DFT results

A tantalum atom occupying a tin lattice site in chalcopyrite-type ZnSnP2 (sublattice concentration 1/8) was studied in r2SCAN meta-GGA, where its cell parameter a equals 5.635 angstrom, its cell parameter along the c axis equals 11.32 angstrom, its average of the 4 shortest interatomic distances from the doping site equals 2.418 angstrom and its per-atom volume change ΔV/V0 equals -0.503 %.
Within HSE06 hybrid DFT, a lutetium atom occupying a lanthanum lattice site in rhombohedral LaAlO3 (R-3c, No. 167) (sublattice concentration 1/8) is found to have a cell parameter a of 5.346 angstrom, a cell parameter along the c axis of 13.03 angstrom, an average of the 12 shortest interatomic distances from the doping site of 2.641 angstrom and a per-atom volume change ΔV/V0 of -0.727 %.
the tantalum tungsten molybdenum nitride Ta2W5MoN8 (P1, No. 1) was studied in r2SCAN meta-GGA, where its cell parameter a equals 2.877 angstrom, its unit-cell edge length b equals 6.427 angstrom and its cell parameter along the c axis equals 9.563 angstrom.
Within r2SCAN meta-GGA, a hydrogen atom occupying an oxygen lattice site (site 3 of 4) in zinc tantalum oxide Zn3Ta2O8 (C2/c, No. 15) (sublattice concentration 1/16) is found to have a cell parameter a of 8.904 angstrom, a unit-cell edge length b of 8.428 angstrom, a cell parameter along the c axis of 9.399 angstrom, an average of the 3 shortest interatomic distances from the doping site of 2.001 angstrom and a per-atom volume change ΔV/V0 of -0.148 %.
Within r2SCAN meta-GGA, a rubidium atom occupying a barium lattice site (site 1 of 2) in six-layer hexagonal BaRuO3 (sublattice concentration 1/6) is found to have a cell parameter a of 5.714 angstrom, a cell parameter along the c axis of 13.96 angstrom, an average of the 12 shortest interatomic distances from the doping site of 2.894 angstrom and a per-atom volume change ΔV/V0 of -0.330 %.
Within r2SCAN meta-GGA, a tin atom occupying a zirconium lattice site in ZrGeO4 (C2/c, No. 15) (sublattice concentration 1/4) is found to have a cell parameter a of 6.877 angstrom, a unit-cell edge length b of 10.63 angstrom, a cell parameter along the c axis of 4.862 angstrom, an average of the 8 shortest interatomic distances from the doping site of 2.202 angstrom and a per-atom volume change ΔV/V0 of -0.237 %.
Within r2SCAN meta-GGA, LiHFeAsO5 (P-1, No. 2) (remark: not the ground state) is found to have a cell parameter a of 5.272 angstrom, a unit-cell edge length b of 5.498 angstrom and a cell parameter along the c axis of 7.411 angstrom.
Within DFT (PBEsol), a (100) surface slab of intermetallic Fe3Pt (film thickness ~7 Å) is found to have a cell parameter a of 3.659 angstrom, a unit-cell edge length b of 14.84 angstrom, an average nearest-neighbor distance of 2.502 angstrom and a vertical height h between the lowest and highest atoms of 5.594 angstrom.
Within r2SCAN meta-GGA, an indium atom occupying a tin lattice site in intermetallic La3RhAl3Sn2 (P31m, No. 157) (sublattice concentration 1/6) is found to have a cell parameter a of 7.532 angstrom, a cell parameter along the c axis of 4.548 angstrom, an average of the 9 shortest interatomic distances from the doping site of 3.173 angstrom and a per-atom volume change ΔV/V0 of 0.202 %.
When TiB (Pnma) is measured, a = 6.14, c = 4.57 Å (polycrystal, Debye-Scherrer X-ray powder diffraction, on the paper's own axes) and the density is 4.5 g/cm³. Within r2SCAN meta-GGA, TiB (Pnma) is found to have a cell parameter a of 6.111 angstrom, a unit-cell edge length b of 3.049 angstrom, a cell parameter along the c axis of 4.562 angstrom, a mass density of 4.585 g cm⁻³, an average nearest-neighbor distance of 2.081 angstrom and a shortest interatomic distance of 1.812 angstrom.
the barium arsenide Ba5As2 (C2/c, No. 15) was studied in r2SCAN meta-GGA, where its cell parameter a equals 17.81 angstrom, its unit-cell edge length b equals 7.725 angstrom, its cell parameter along the c axis equals 8.784 angstrom and its interaxial angle β in the conventional cell equals 96.89 deg.
the sodium iron oxide NaFeO2 (Pc, No. 7) was studied in HSE06 hybrid DFT, where its cell parameter a equals 5.698 angstrom, its unit-cell edge length b equals 7.091 angstrom and its cell parameter along the c axis equals 5.400 angstrom.
Within r2SCAN meta-GGA, Bi substituting for S in orthorhombic AgCNS (Pnnm) (1 in 8) is found to have a cell parameter a of 7.138 angstrom, a unit-cell edge length b of 11.36 angstrom, a mean separation between the doped site and its nearest neighbour (NN) of 2.231 angstrom and a per-atom volume change ΔV/V0 of 3.395 %.
Within r²SCAN+D3(BJ), a bismuth atom occupying a tellurium lattice site (site 3 of 8) in hafnium zirconium platinum telluride HfZr2PtTe8 (P3m1, No. 156) (sublattice concentration 1/32) is found to have a cell parameter a of 3.983 angstrom, a cell parameter along the c axis of 25.61 angstrom, an average of the 3 shortest interatomic distances from the doping site of 3.001 angstrom and a per-atom volume change ΔV/V0 of -0.095 %.
Within r2SCAN meta-GGA, intermetallic Ca3Mg2In2 (Immm, No. 71) is found to have a cell parameter a of 3.805 angstrom, a unit-cell edge length b of 5.039 angstrom, a cell parameter along the c axis of 21.19 angstrom, a mass density of 3.257 g cm⁻³, an average nearest-neighbor distance of 3.131 angstrom and a shortest interatomic distance of 2.928 angstrom.
A gallium atom occupying a copper lattice site in delafossite CuAlO2 (R-3m, No. 166) (sublattice concentration 1/7) was studied in r2SCAN meta-GGA, where its cell parameter a equals 2.843 angstrom, its cell parameter along the c axis equals 17.23 angstrom, its average of the 2 shortest interatomic distances from the doping site equals 2.080 angstrom and its per-atom volume change ΔV/V0 equals 1.534 %.
the strontium platinum boride SrPt2B (P3212, No. 153) was studied in r2SCAN meta-GGA, where its cell parameter a equals 5.662 angstrom and its cell parameter along the c axis equals 7.536 angstrom.
intermetallic WCo3 (Pmmn, No. 59) was studied in r2SCAN meta-GGA, where its cell parameter a equals 4.090 angstrom, its unit-cell edge length b equals 5.076 angstrom, its cell parameter along the c axis equals 4.400 angstrom, its mass density equals 13.11 g cm⁻³, its average nearest-neighbor distance equals 2.491 angstrom and its shortest interatomic distance equals 2.481 angstrom.
Within r²SCAN+D3(BJ), a phosphorus atom occupying a selenium lattice site (6-fold site) in As8Se3 (R-3m, No. 166) (sublattice concentration 1/12) is found to have a cell parameter a of 3.734 angstrom, a cell parameter along the c axis of 61.21 angstrom, an average of the 6 shortest interatomic distances from the doping site of 2.758 angstrom and a per-atom volume change ΔV/V0 of -0.188 %.
Pb5Sn2Se2Te5 (Cm, No. 8) was studied in r2SCAN meta-GGA, where its cell parameter a equals 7.817 angstrom, its unit-cell edge length b equals 4.518 angstrom and its cell parameter along the c axis equals 25.94 angstrom.
Cu substituting for Ag in AgAlO2 (Pna21) (1 in 8) was studied in HSE06 hybrid DFT, where its cell parameter a equals 5.474 angstrom, its unit-cell edge length b equals 6.996 angstrom, its cell parameter along the c axis equals 5.332 angstrom and its per-atom volume change ΔV/V0 equals -0.670 %.
A nickel atom occupying a silver lattice site in intermetallic Hf2AgCu (P4mm, No. 99) (sublattice concentration 1/8) was studied in r2SCAN meta-GGA, where its cell parameter a equals 3.334 angstrom, its cell parameter along the c axis equals 6.408 angstrom, its average of the 9 shortest interatomic distances from the doping site equals 2.751 angstrom and its per-atom volume change ΔV/V0 equals -1.204 %.
Fe substituting for Cu in MgAgCu (P4/nmm) (1 in 8) was studied in DFT (PBEsol) (remark: doubtful: the k-mesh, or the interpolation on it, may be too coarse), where its cell parameter a equals 3.043 angstrom and its cell parameter along the c axis equals 10.07 angstrom.
Cr3Fe3GeAs2 (P-62m, No. 189) was studied in DFT (PBEsol), where its cell parameter a equals 5.894 angstrom, its cell parameter along the c axis equals 3.674 angstrom, its mass density equals 8.202 g cm⁻³, its average nearest-neighbor distance equals 2.346 angstrom and its shortest interatomic distance equals 2.266 angstrom.
Within DFT (PBEsol), a bismuth atom occupying a sulfur lattice site (site 1 of 3) in indium sulfide In2S3 (P-1, No. 2) (sublattice concentration 1/18) is found to have a cell parameter a of 3.924 angstrom, a unit-cell edge length b of 6.484 angstrom, a cell parameter along the c axis of 10.04 angstrom, an average of the 4 shortest interatomic distances from the doping site of 2.979 angstrom and a per-atom volume change ΔV/V0 of 6.781 %.
A tellurium atom occupying a selenium lattice site in yttrium selenide Y3Se2 (P-3m1, No. 164) (sublattice concentration 1/14) was studied in r2SCAN meta-GGA, where its cell parameter a equals 3.937 angstrom, its cell parameter along the c axis equals 10.01 angstrom, its average of the 6 shortest interatomic distances from the doping site equals 3.030 angstrom and its per-atom volume change ΔV/V0 equals 1.264 %.
Within r2SCAN meta-GGA, a strontium atom occupying a barium lattice site in intermetallic BaCa2Au2 (Cmc21, No. 36) (sublattice concentration 1/6) is found to have a cell parameter a of 4.373 angstrom, a unit-cell edge length b of 14.74 angstrom, a cell parameter along the c axis of 9.784 angstrom, an average of the 18 shortest interatomic distances from the doping site of 3.976 angstrom and a per-atom volume change ΔV/V0 of -0.490 %.
intermetallic TaCo2Al5 (I4/mmm, No. 139) was studied in r2SCAN meta-GGA, where its cell parameter a equals 3.893 angstrom and its cell parameter along the c axis equals 14.24 angstrom.
When HfSe3 (P21/m) is measured, a = 5.379 Å (295 K, powder X-ray diffraction, on the paper's own axes). the hafnium selenide HfSe3 (P21/m, No. 11) was studied in rVV10, where its cell parameter a equals 5.475 angstrom, its unit-cell edge length b equals 3.774 angstrom and its cell parameter along the c axis equals 9.529 angstrom.
Within r2SCAN meta-GGA, Li substituting for Cu (site 1 of 2) in Cu6InGa (P-6m2) (1 in 36) is found to have a cell parameter a of 5.311 angstrom, a cell parameter along the c axis of 4.265 angstrom, an average of the 12 shortest interatomic distances from the doping site of 2.652 angstrom and a per-atom volume change ΔV/V0 of 0.192 %.
Within DFT (PBEsol), S substituting for O (6-fold site) in Ca6PtO8 (Fm-3m) (1 in 32) is found to have a cell parameter a of 9.487 angstrom, an average of the 6 shortest interatomic distances from the doping site of 2.521 angstrom and a per-atom volume change ΔV/V0 of 2.460 %.
Al3P2As (Pm, No. 6) was studied in r2SCAN meta-GGA, where its cell parameter a equals 6.788 angstrom, its unit-cell edge length b equals 3.922 angstrom and its cell parameter along the c axis equals 9.601 angstrom.